Calculated properties

- CsK3S2 [Ibam]: MN15-L computed E_gap 1.6 eV
- KTlCdSnS4 [I222]: TPSSh computed E_gap 3.3 eV
- In3GaP3As [Amm2]: sX-LDA computed E_gap 0.5 eV
- CaLiSeF [P4/nmm], on the lattice of SrLiSeF: HSE06 computed E_gap 3.8 eV
- SrNiCuAu [Pm], -0.5% biaxial strain in the (100) plane: HLE17 computed E_gap 0.0 eV
- Cu2InGaTe4 [Pmm2]: B1WC computed E_gap 0.8 eV; vs measured: Cu2InGaTe4 (alloy, I-42d): band gap = 1.27 eV (film, optical absorption)
- GaVO4 [Cmcm], +1.5% uniaxial strain along [100]: DD-RSH-CAM computed E_gap 6.3 eV
- Cu8GaGe2 [Immm]: HSE06 computed E_gap 0.0 eV